## Rb2TiF5 (P4/mmm)
rMS-RPBEl results
density of states N(E) averaged over approximately EF ± 0.2 eV: 0.277 states/eV per atom
spin polarisation in the vicinity of the Fermi level: 100 %
largest atomic spin magnetic moment: 0.921 μB

## Cd2GeO4 (No. 139), at the lattice parameters of Pb2GeO4
LDA results
density of states N(E) averaged over approximately EF ± 0.2 eV: 0.160 states/eV per atom

## strontium carbide (Sr3C) (No. 67), at 1.5 GPa
PBEsol results
density of states N(E) averaged over approximately EF ± 0.2 eV: 1.073 states/eV per atom

## Mg4Sb2N (No. 139), at the lattice parameters of Mg4Bi2N
PBEsol results
density of states N(E) averaged over approximately EF ± 0.2 eV: 0.417 states/eV per atom
Hill-averaged shear modulus GH: 20.24 GPa
Hill-averaged Young's modulus: 53.83 GPa
single-crystal elastic constant C11: 79.76 GPa
single-crystal elastic constant C12: 48.22 GPa
single-crystal elastic constant C13: 32.70 GPa

## Ti4Pt5Pd (P4/mmm)
r²SCAN results
density of states N(E) averaged over approximately EF ± 0.2 eV: 1.049 states/eV per atom

## palladium tin germanide (Pd5SnGe) (No. 123)
PBEsol results
density of states N(E) averaged over approximately EF ± 0.2 eV: 0.166 states/eV per atom

## corundum-type Ti2O3 (R-3c), +1.5% uniaxial strain along [1-100]
SOGGA11 results
density of states N(E) averaged over approximately EF ± 0.2 eV: 0.526 states/eV per atom

## ZrZn2Sb (I-4m2)
LDA results
density of states N(E) averaged over approximately EF ± 0.2 eV: 0.368 states/eV per atom
Fermi-surface average of vF: 5.285 10⁵ m/s

## Nb3SnGe5 (C2)
HISS+SOC results
density of states N(E) averaged over approximately EF ± 0.2 eV: 0.330 states/eV per atom

## Nb4V2Mo3 intermetallic (No. 164), +2% (0001) biaxial strain
r2SCAN+rVV10 results
density of states N(E) averaged over approximately EF ± 0.2 eV: 1.016 states/eV per atom

## manganese cobalt germanide (MnCoGe) (No. 194), under uniaxial strain of -2.25% in the [11-20] direction
LDA results
density of states N(E) averaged over approximately EF ± 0.2 eV: 0.740 states/eV per atom
spin polarisation in the vicinity of the Fermi level: -10.72 %
largest atomic spin magnetic moment: 2.819 μB
lab value: MnCoGe (hexagonal Ni2In-type, P63/mmc): ordered moment = 2.4 μB (for Mn, NMR)

## Sc4Fe (I4/m), +3% uniaxial strain along [001]
PBEsol results
density of states N(E) averaged over approximately EF ± 0.2 eV: 1.099 states/eV per atom
energy difference ΔE with respect to the unstrained lattice: 6.758 meV atom⁻¹
stress along the uniaxial loading direction (positive for tension): 3.355 GPa

## Nb5W (P4/mmm)
PBEsol results
density of states N(E) averaged over approximately EF ± 0.2 eV: 1.175 states/eV per atom

## FeRuPt4Ni4 (P4mm)
HSE06 results
density of states N(E) averaged over approximately EF ± 0.2 eV: 0.406 states/eV per atom
spin polarisation in the vicinity of the Fermi level: -15.95 %
largest atomic spin magnetic moment: 3.421 μB

## Zr2FeRh intermetallic (No. 225)
mBEEF results
density of states N(E) averaged over approximately EF ± 0.2 eV: 0.478 states/eV per atom
Fermi-surface average of vF: 4.777 10⁵ m/s
spin polarisation in the vicinity of the Fermi level: 48.10 %
largest atomic spin magnetic moment: 1.915 μB

## Pt2RuAl4 intermetallic (No. 160)
LDA results
remark: doubtful: the average over energy may be far from the value at the Fermi level itself, and can even change the other way
density of states N(E) averaged over approximately EF ± 0.2 eV: 0.570 states/eV per atom

## K2Ga2S3Se (R3m), on the lattice of Tl2Ga2S3Se
rev-vdW-DF2 results
density of states N(E) averaged over approximately EF ± 0.2 eV: 1.000 states/eV per atom

## platinum tantalum fluoride (PtTaF6) (No. 12), -3.6% biaxial strain parallel to (100), zero out-of-plane strain
r2SCAN+rVV10 results
density of states N(E) averaged over approximately EF ± 0.2 eV: 0.458 states/eV per atom

## Sn6Si3C (No. 119), at 1 GPa
LAK results
remark: doubtful
density of states N(E) averaged over approximately EF ± 0.2 eV: 0.181 states/eV per atom

## W3Si2 (P4/mbm)
r2SCAN+SOC results
density of states N(E) averaged over approximately EF ± 0.2 eV: 0.454 states/eV per atom

## PtPd2Au intermetallic (No. 123), +2% (001) biaxial strain
r²SCAN results
density of states N(E) averaged over approximately EF ± 0.2 eV: 1.387 states/eV per atom
Fermi-surface average of vF: 2.763 10⁵ m/s
mean in-plane stress σ∥ (positive = tensile): 2.225 GPa

## BaYBi intermetallic (No. 139)
LAK results
density of states N(E) averaged over approximately EF ± 0.2 eV: 1.331 states/eV per atom

## vanadium palladium silicide (VPd5Si) (No. 123)
r²SCAN results
density of states N(E) averaged over approximately EF ± 0.2 eV: 0.320 states/eV per atom
spin polarisation in the vicinity of the Fermi level: 55.89 %
Hill-averaged shear modulus GH: 76.68 GPa
Hill-averaged Young's modulus: 201.7 GPa
single-crystal elastic constant C11: 264.9 GPa
single-crystal elastic constant C12: 153.6 GPa

## Ta2Mn3Al intermetallic (No. 123), -3.6% (110) biaxial strain
HSE06 results
density of states N(E) averaged over approximately EF ± 0.2 eV: 0.214 states/eV per atom
spin polarisation in the vicinity of the Fermi level: -57.53 %
largest atomic spin magnetic moment: 1.484 μB

## gold copper arsenide (Au2CuAs) (No. 123)
HSE06 results
density of states N(E) averaged over approximately EF ± 0.2 eV: 0.249 states/eV per atom

## titanium gallium carbide (Ti3GaC) (No. 221), -3% (001) biaxial strain
PBEsol+SOC results
density of states N(E) averaged over approximately EF ± 0.2 eV: 0.651 states/eV per atom

## RhPdO2 (R-3m), -2.4% uniaxial strain along [0001], other dimensions held
SOGGA results
density of states N(E) averaged over approximately EF ± 0.2 eV: 0.147 states/eV per atom
energy difference ΔE with respect to the unstrained lattice: 10.65 meV atom⁻¹
stress along the uniaxial loading direction (positive for tension): -12.03 GPa

## TaIr3Mg2 intermetallic (No. 123), at 5 GPa
r2SCAN+rVV10 results
density of states N(E) averaged over approximately EF ± 0.2 eV: 0.332 states/eV per atom

## ScCo intermetallic (No. 63)
PBEsol results
density of states N(E) averaged over approximately EF ± 0.2 eV: 0.839 states/eV per atom
Fermi-surface average of vF: 1.664 10⁵ m/s

## Fe3CoN4 (P-43m)
PBEsol results
density of states N(E) averaged over approximately EF ± 0.2 eV: 0.527 states/eV per atom

## Fe2Si (P-3m1), +1% biaxial strain in the (0001) plane, other dimensions held
MS1 results
remark: doubtful
density of states N(E) averaged over approximately EF ± 0.2 eV: 0.256 states/eV per atom
spin polarisation in the vicinity of the Fermi level: 94.60 %
largest atomic spin magnetic moment: 2.668 μB

## CoAu5Ga2Bi2 intermetallic (No. 156)
PBEsol results
density of states N(E) averaged over approximately EF ± 0.2 eV: 0.440 states/eV per atom